Calculated properties

When GeSiTa(0001) surface (P3212, trigonal) (13.4 Å film) is calculated with LDA, the work function is 4.59 eV.
Experiment gives the (111) surface of Al (Fm-3m) a work function of 4.25 eV (fcc, (111) face). When the (111) surface of Al (Fm-3m) (14.0 Å film) is calculated with r²SCAN, the work function is 4.05 eV.
In experiments on O3Ti2 (R-3c), the work function is 3.9 eV (single crystal, (10-12) face, UHV cleaved). We ran GGA-PBE on the (0001) face of tistarite (O3Ti2) (6.9 Å film) and found that its work function is 3.16 eV.
When ordered Al0.75In0.25(100) surface (I4/mmm, tetragonal) (6.3 Å film) is calculated with r²SCAN, the work function is 4.49 eV.
When a film with its surfaces parallel to the (100) planes of BaSi (about 8 Å thick) is calculated with GGA-PBE, the work function is 3.09 eV.
We ran GGA-PBEsol on Si substituting for P in a sheet of MgP2SnS6 (1 in 6) and found that its work function is 5.55 eV.
We ran LDA on a two-dimensional crystal of PtS3SeTa (Pm, monoclinic) (1 layer) (remark: doubtful) and found that its work function is 5.18 eV.
In experiments on S2Ta (P63/mmc), the work function is 5.6 eV. When a two-dimensional crystal of 6R-S2Ta (R3m, rhombohedral) (3 layers) is calculated with GGA-PBEsol, the work function is 5.12 eV.
We ran PBEsol+SOC on ordered Ta0.5Nb0.5C(11-20) surface (P-6m2, hexagonal) (7.4 Å film) and found that its work function is 4.18 eV.
When MoRh(11-20) surface (P-6m2, hexagonal) (8.2 Å film) is calculated with GGA-PBEsol, the work function is 4.49 eV.
We ran GGA-PBEsol on rock-salt BiY(001) surface (15.6 Å film) and found that its work function is 4.10 eV.
When ordered Hf0.5Ti0.5Ge(010) surface (Amm2, orthorhombic) (3.8 Å film) is calculated with LDA, the work function is 4.28 eV.